First-principles data

compound & symmetry & system & experiment & theory & remark & result \\
\hline
Ag2Se(100) surface & P2_12_12_1 & 6.7 Å thin film & - & revPBE & - & valence band maximum below the vacuum level 5.12 eV \\
α-Li3BN2 & - & point defect Ge_B, 1 out of 4 & - & r²SCAN & - & unit-cell parameter a 4.735 Å; c 5.281 Å; mean dopant-site bond length (CN = 2) 1.763 Å; per-atom volume change ΔV/V0 7.402 % \\
Ga3Co & P4_2/mnm & - & volume 15.33 Å³/atom (diffraction) & PET-OMat-S (machine-learned potential) & - & mean atomic volume 16.0 A^3/atom \\
ZnSiN2(11-20) surface & R3m & 7.6 Å thin film & - & GGA-PBE & - & valence band maximum below the vacuum level 5.52 eV \\
WMoO6 & P4mm & neutral W-on-Mo antisite, 32-atom cell, from the pure elements & - & GGA-PBEsol & doubtful & defect formation energy -0.79 eV \\
Cs4F2ICl & P4/m & point defect Te_Cl, 1 out of 4 & - & GGA-PBEsol & doubtful & max. atomic spin moment ms 0.676 μ_B \\
GeS2 & P4_2/nmc & 2D sheet, 4-layer-thick film & - & PBEsol+D3 & doubtful & harmonic mean of the directional hole effective masses 0.675 m_0 \\
Al2InSb3 & P3m1 & - & - & PET-OMat-S (machine-learned potential) & - & mean atomic volume 32.2 A^3/atom \\
Pb2SnSeTe2 & P-3m1 & - & - & DFT-LDA & doubtful: it includes the strain energy of another functional's geometry & E_form -0.37 eV atom⁻¹ \\
rock-salt TiN(001) surface & Fm-3m & 12.6 Å thin film & TiN (Fm-3m): work function 3.74 eV (approximate value) & GGA-PBE & - & E_vac − EF 2.87 eV \\
Hf3CeO8 & Pm-3m & - & - & GGA-PBE & - & E_form -3.43 eV atom⁻¹ \\
Pt2Mo-type Ni2V(100) surface & - & 6.2 Å thin film & - & MEAM (force field) & - & surface energy γ 2.41 J/m² \\
bcc In(111) surface & - & 15.1 Å thin film & In (tetragonal, In type, I4/mmm): work function 4.08 eV & GGA-PBEsol & - & E_vac − EF 3.94 eV \\
face-centered cubic Au & - & point defect Mn_Au, 1 out of 27 & - & GGA-PBEsol & - & unit-cell parameter a 4.096 Å; mean dopant-site bond length (CN = 12) 2.864 Å; per-atom volume change ΔV/V0 -0.505 % \\
W2MoO9 & Cmmm & - & - & DFT-LDA & - & calculated Eg 0.21 eV \\
In3GaN4 & R3m & neutral N vacancy (site 1 of 4), 32-atom cell, from the pure elements & - & GGA-PBEsol & - & defect formation energy 1.33 eV \\
ZrNbCN & R3m & (11-20) surface, 6.4 Å film & - & SevenNet-0 (machine-learned potential) & - & surface energy γ 2.13 J/m² \\
WZrN2 & P-6 & - & - & PET-MAD-S 1.6 (machine-learned potential) & - & Voigt–Reuss–Hill shear modulus 151.4 GPa; Hill-averaged Young's modulus 385.4 GPa; elastic constant C11 450.4 GPa; elastic constant C12 201.4 GPa; elastic constant C13 171.1 GPa; elastic constant C33 557.7 GPa \\
HfTaN2 & Amm2 & neutral Hf vacancy (site 1 of 2), 36-atom cell, from the pure elements & - & r²SCAN & doubtful: it includes the strain energy of another functional's geometry & defect formation energy 2.26 eV \\
ZrSe2 & P63/mmc & sheet, 3 layers & ZrSe2 (P-3m1): ionisation energy 6.12 eV (single crystal, (001) face, photoemission) & PBE+D3(BJ) & - & valence band maximum below the vacuum level 5.81 eV \\
Cu2SnBi & P-6m2 & (11-20) surface, 8.5 Å film & - & MS2 & doubtful: it includes the strain energy of another functional's geometry & surface energy γ 0.84 J/m² \\
L12 Pd3Fe & Pm-3m & - & band gap 0 eV (a metal, no gap) & GGA-PBE & - & calculated Eg 0.00 eV \\
Al6Ca3SrO13 & R3m & - & - & GGA-PBEsol & - & energy relative to the composition-weighted average of Ca4Al6O13 and Sr4Al6O13 in their I-43m forms 2.690 meV per atom \\
TaTiSi2 & P-6m2 & neutral point defect V_Ta, vs. pure elements, 36 atoms/cell & - & optB88-vdW & doubtful: it includes the strain energy of another functional's geometry & defect formation energy 1.38 eV \\
Co3NiSi8 & Cmmm & neutral Co interstitial, 24-atom cell & - & GGA-PBEsol & - & largest atomic shift in the host crystal 0.087 Å \\
LiHF2 & R-3m & - & a = 3.003, c = 13.186 Å (CsCl2I type), density 2.22 g/cm³ & GGA-PBEsol & - & unit-cell parameter a 2.975 Å; c 13.15 Å; density ρ 2.270 g/cm^3; mean nearest-neighbour distance 1.361 Å; average distance d_avg from Li to the 6 nearest atoms 2.013 Å \\
Al2Ga2In4SbAs7 & Amm2 & - & - & MACE-MPA-0 (machine-learned potential) & - & E_form -0.28 eV atom⁻¹ \\
Hf & - & (10-10) surface slab, thickness of about 11 Å, with substitution of the outermost Hf by W & - & GGA-PBE & - & electronic density of states near the Fermi level (within about 0.2 eV) 1.389 states/eV per atom \\
AuCuSn2 & P-3m1 & (11-20) surface, 8.5 Å film & - & GGA-PBE & - & electronic density of states near the Fermi level (within about 0.2 eV) 0.457 states/eV per atom \\
Al2NiRu(110) surface & P4/mmm & 8.4 Å thin film & - & GGA-PBEsol & - & mean nearest-neighbour distance 2.481 Å; slab thickness d between the centres of the outermost atoms 6.322 Å; min. internuclear distance 2.417 Å \\
Sb4SSe2Te3 & - & neutral point defect V_Se (3-fold site) in a sheet, vs. pure elements, 20 atoms/cell & - & PET-OMat-S+D3(BJ) (machine-learned potential) & - & defect formation energy 1.26 eV \\
w-BN(11-20) surface & - & 5.1 Å thin film & - & GGA-PBE & - & surface energy γ 2.08 J/m² \\